Li2SnMoO6 [R-3], -3% biaxial strain in the (0001) plane
functional: DFT (LDA)
unit cell dimension a: 4.889 Å
unit-cell parameter c: 14.26 Å
calculated density: 5.475 g/cm³
average nearest-neighbor distance: 1.893 Å
shortest O–X distance (X in the first shell): 1.875 Å
longest O–X distance (X = first-shell neighbor): 2.035 Å

Ge2Si3 [C2/m], -1% biaxial strain in the (001) plane
functional: DFT-r2SCAN
calculated minimum vertical band gap: 1.082 eV

GeSi4C5 [R3m]
functional: SCAN
density of states N(E) averaged over approximately E_F ± 0.2 eV: 0.173 states/eV per atom

Zn3SeTe2 [P3m1]
functional: r2SCAN+D3(BJ)
atomic volume: 26.1 A^3/atom

PbZnS2 [P-6m2]
functional: DFT-PBEsol
remark: doubtful: it includes the strain energy of another functional's geometry
E_form: -0.40 eV per atom

A15 trimolybdenum silicide
functional: DFT-r2SCAN
bulk modulus B_0: 265 GPa

ZrGe3O8 [C222], on the lattice of ZrTi3O8
functional: WC
electron effective mass m*: 0.35 m_e

In2PAs [P-4m2], +2.25% uniaxial strain along [001], other dimensions held
functional: GFN1-xTB (tight binding)
minimum optical phonon frequency ω_min at the Γ point (imaginary modes negative): 41.34 1/cm

TiNbMo2O10 [P4mm]
functional: PET-OMat-S (machine-learned potential)
polycrystalline shear modulus in the Voigt-Reuss-Hill approximation: 36.09 GPa
E_VRH: 90.50 GPa
c11: 175.8 GPa
c12: 48.09 GPa
c13: 40.60 GPa
c33: 50.28 GPa

Fe3Ge [Fm-3m]
functional: RPBE
calculated band gap: 0.00 eV

Cs2PdI2F4 [C2/m], +2.4% biaxial strain in the (010) plane
functional: HSE06@PBE
calculated band gap: 1.52 eV

SrHgAsBr [Pmm2]
functional: DFT-PBE
minimum optical phonon frequency ω_min at the Γ point (imaginary modes negative): 37.77 1/cm

NbNi [R-3m]
functional: DFT-PBEsol
atomic volume: 14.2 A^3/atom

B2 VRu [Pm-3m]
functional: DFT-r2SCAN
remark: doubtful
average v_F: 3.035 10⁵ m/s

Ti2N2O [Cmc21], +1.5% uniaxial strain along [100], other dimensions held
functional: DFT-PBEsol
strain energy E_s: 2.024 meV/atom
uniaxial stress (+ tensile, − compressive): 2.826 GPa

fluorite-type strontium dichloride [Fm-3m], started as Pbcn
functional: SevenNet-l3i5 (machine-learned potential)
remark: doubtful
relative energy E_rel (reference: Pnnm structure): -17.09 meV/atom

RuNiCl6, 2D sheet
functional: RPBE
electron affinity χ: 5.75 eV

Mg3ZnS4 [Pm-3m], -1.5% biaxial strain in the (001) plane
functional: PET-OMAD-S+D3(BJ) (machine-learned potential)
remark: without LO-TO splitting
highest Γ-point phonon frequency: 367 1/cm

WMo2 [P-3m1], -1.5% uniaxial strain along [0001]
functional: LDA (VWN)
density of states N(E) averaged over approximately E_F ± 0.2 eV: 0.557 states/eV per atom
average v_F: 7.704 10⁵ m/s

Ti2CSn MAX phase [P6_3/mmc], +2.25% shear strain between [11-20] and [1-100]
functional: DFT-r2SCAN
strain energy E_s: 2.174 meV/atom
shearing stress (τ): 2.120 GPa

stishovite (silicon(IV) oxide) [P4_2/mnm]
functional: DFT-PBEsol
bulk modulus B_0: 291 GPa
lab value: bulk modulus 316 GPa (stishovite)

Sn3SiO8 [R-3], +1% biaxial strain in the (0001) plane, other dimensions held
functional: optB88-vdW
electron effective mass m*: 0.12 m_e

PtZrTiS6, sheet
functional: DFT-PBE
calculated minimum vertical band gap: 1.198 eV

indium monoantimonide [Immm]
functional: PET-OMat-S (machine-learned potential)
atomic volume: 28.2 A^3/atom
lab value: InSb (F-43m): volume 33.98 Å³/atom (diffraction)

TiVS4 [P-3m1], -2.4% biaxial strain in the (0001) plane
functional: DFT (LDA)
density of states N(E) averaged over approximately E_F ± 0.2 eV: 0.556 states/eV per atom
maximum local spin moment: 0.000 Bohr magnetons
spin polarization near the Fermi level: 2.46 %

InGaS2, 2D sheet
functional: DFT-PBE
calculated minimum vertical band gap: 1.878 eV

Cd5S3Se2 [R3m], -1% biaxial strain in the (0001) plane
functional: DFT-r2SCAN
atomic volume: 26.4 A^3/atom

Cd2Zn3S4Se [R3m], at 1.5 GPa
functional: DFT-r2SCAN
unit cell dimension a: 3.945 Å
unit-cell parameter c: 48.96 Å
calculated density: 4.743 g/cm³
average nearest-neighbor distance: 2.390 Å
shortest Cd–X distance (X in the first shell): 2.488 Å
longest Cd–X distance (X = first-shell neighbor): 2.518 Å

GaAl2BP4 [Pm], +2% biaxial strain in the (001) plane
functional: DFT-PBE
longest P–X distance (X = first-shell neighbor): 2.459 Å
ε_zz (z normal to the (001) plane): -1.651 %

CsCa4AsO3 [P-6m2]
functional: MACE-MPA-0 (machine-learned potential)
remark: without LO-TO splitting
highest Γ-point phonon frequency: 480 1/cm

TiHfGe2 [P-6m2]
functional: DFT-PBEsol
aggregate shear-wave velocity V_S: 2.583 km s⁻¹
θ_D^el: 332.8 K

CoCuAl4 [R-3m]
functional: DFT-PBE
atomic volume: 15.7 A^3/atom